Crystal, Symmetry, Case, Method, Result, measured
tetragonal Ba1 Cl1 O2 Sb1, P4/nmm, -, r²SCAN+rVV10, net magnetic moment μ 0.0 μ_B/atom, -
tetragonal Al1 Cu1 Te2, I-42d, -, r2SCAN, ρ_calc 5.24 g/cc; atomisation energy per atom 3.43 eV atom⁻¹, density = 5.5 g/cm³ (chalcopyrite)
hexagonal Ga1 Ni1, P6/mmm, H_i, r2SCAN, binding energy of an extra hydrogen atom to the host lattice -0.59 eV; volume occupied by a single inserted H atom 2.7 Å^3; ΔM_tot of the cell on adding one H atom 0.00 Bohr magnetons, -
tetragonal B1 Rh3 Sn1, P4/mbm, -, r2SCAN, ρ_calc 10.46 g/cc; formation energy with respect to competing phases -4 meV/atom; atomisation energy per atom 5.61 eV atom⁻¹; total density of states (TDOS) at EF 0.17 per eV per atom, -
cubic Ba2 Li1 O6 Tc1, Fm-3m, -, r²SCAN+rVV10, ρ_calc 6.06 g/cc; atomisation energy per atom 5.45 eV atom⁻¹, -
orthorhombic O4 Sn1 Sr2, Pbam, -, r2SCAN, theoretical E_gap 3.1 eV, "O4 Sn1 Sr2 (Cmce): optical gap = 4.6 eV (roughly, at an unstated temperature, by optical absorption)"
trigonal Ca1 N3 Th2, P-3m1, (01-12) surface, PBE, surface formation energy 0.8 J/m², -
rhombohedral PrAlO3, -, -, r2SCAN, cell volume per atom 11 A^3/atom, volume = 10.78 Å³/atom (diffraction)
cubic C1 Rh3 Sc1, Pm-3m, -, r2SCAN, cell volume per atom 13 A^3/atom, -
hexagonal Ac1 Si2, P6/mmm, -, PBE, net magnetic moment μ 0.0 μ_B/atom, -
Li2PdF4, P21/c, -, r²SCAN+rVV10, ρ_calc 4.38 g/cc; formation energy with respect to competing phases 32 meV/atom; atomisation energy per atom 4.01 eV atom⁻¹, -
"AlSb doped to 10^19 cm⁻³ with magnesium, grown at 600 °C in 10^−1 bar of hydrogen with the anion chemical potential a fraction 0.5 of the way from the anion-poor to the anion-rich limit, and subsequently annealed at 450 °C", -, -, VASP (PBEsol), log10 of the p-type carrier density in 1/cm³ 19.00; common logarithm of the compensating charge per cubic centimetre 14.01; supersaturation (μ − μ_sat) -0.150 eV, -